| Crystal | Space group | Theory | Remark | Result | experiment |
|---|---|---|---|---|---|
| K₂FeH₇ | Imm2 | r2SCAN meta-GGA | - | H Bader charge -0.34 e | - |
| Cs2Rh3Hg3Pb4 | P6/mmm | r2SCAN meta-GGA | - | average volume per atom 31.4 Å3/atom | - |
| CeIr₄Os₃O₁₂ | P-1 | r2SCAN+U | the magnetic order is undecided | net magnetization 0.20 μB/atom | - |
| FeVO3 | Pna21 | r2SCAN+U | - | largest atomic magnetic moment 3.40 μ_B; magnetisation μ0M 0.00 T; ferromagnetic stabilization energy relative to the lowest competing magnetic order -10 meV per magnetic atom | FeVO3 (phase not stated): saturation moment per atom 0.03 μB (4.2 K, at 11 kG, weak net moment, vibrating coil magnetometer) |
| Na3BO3 | P-1 | r2SCAN meta-GGA | - | heat of formation -2.12 eV per atom | - |
| aragonite-type LaBO₃ | - | DFT (PBE) | - | average volume per atom 12.7 Å3/atom | volume 12.39 Å³/atom (296 K, diffraction) |
| MnSbO3F | Cc | r2SCAN+U | - | largest atomic magnetic moment 4.05 μ_B; magnetisation μ0M 0.00 T; absolute value of the spin polarization at EF 0.0 %; ferromagnetic stabilization energy relative to the lowest competing magnetic order -13.8 meV per magnetic atom | - |
| Ni3Fe2Te2O12 | R3 | r2SCAN meta-GGA | - | theoretical band gap Eg 1.25 eV | - |